Simulation summary

MgCl2 (magnesium dichloride), two-dimensional structure by AM05 => calculated smallest valence-to-conduction band gap at the same k-point 6.312 eV
YSc3AlN5 (R3m) by DFT-r2SCAN => calculated smallest valence-to-conduction band gap at the same k-point 1.501 eV
Pb2SeTe (R-3m) by PBEsol0 => calculated smallest valence-to-conduction band gap at the same k-point 1.194 eV [observed: PbSe0.5Te0.5 (alloy, Fm-3m): band gap 0.3 eV (300 K, optical gap)]
InAlO3 (R-3c), using the YAlO3 cell parameters by DFT-PBE => calculated smallest valence-to-conduction band gap at the same k-point 1.771 eV
In8Te2Se3S3 (Pm), (001) in-plane biaxial strain of +1.5% by HSE06@PBE => calculated smallest valence-to-conduction band gap at the same k-point 0.769 eV
BaSb2O6 (barium antimonate) (P-31m), using the SrSb2O6 cell parameters by DFT-PBE => calculated smallest valence-to-conduction band gap at the same k-point 3.097 eV
SrPbZrTiO6 (Pmm2), -1.5% strain applied along the [001] axis by PW91 => calculated smallest valence-to-conduction band gap at the same k-point 2.646 eV
Sr2HfSnO6 (P4/mmm) by HSEsol => calculated smallest valence-to-conduction band gap at the same k-point 4.317 eV
B2NP (P-6m2), at 3 GPa by rev-vdW-DF2 => calculated smallest valence-to-conduction band gap at the same k-point 0.447 eV
In2Ga2AlP5 (R3m) by DFT-HSE06 => calculated smallest valence-to-conduction band gap at the same k-point 1.823 eV
LaYGeI2 (R3m), (0001) in-plane biaxial strain of +3% by GW (G₀W₀@PBE) => calculated smallest valence-to-conduction band gap at the same k-point 1.070 eV
Y2TeO6 (R-3), on the lattice of La2TeO6 by DFT-r2SCAN => calculated smallest valence-to-conduction band gap at the same k-point 4.949 eV
Cs4ClBr3 (Cmmm), biaxially strained by -1.5% in the (001) plane, cell otherwise fixed by HSE06@PBE => calculated smallest valence-to-conduction band gap at the same k-point 5.591 eV
Cd2SeTe (P-4m2) by MS2 => calculated smallest valence-to-conduction band gap at the same k-point 0.804 eV
SiC (silicon carbide) (P3m1) by HSE06@PBE => calculated smallest valence-to-conduction band gap at the same k-point 3.933 eV [observed: SiC (cubic, F-43m): smallest direct gap 6.0 eV (300 K)]
Ge3Si (C2/m) by DFT-HSE06 => calculated smallest valence-to-conduction band gap at the same k-point 1.063 eV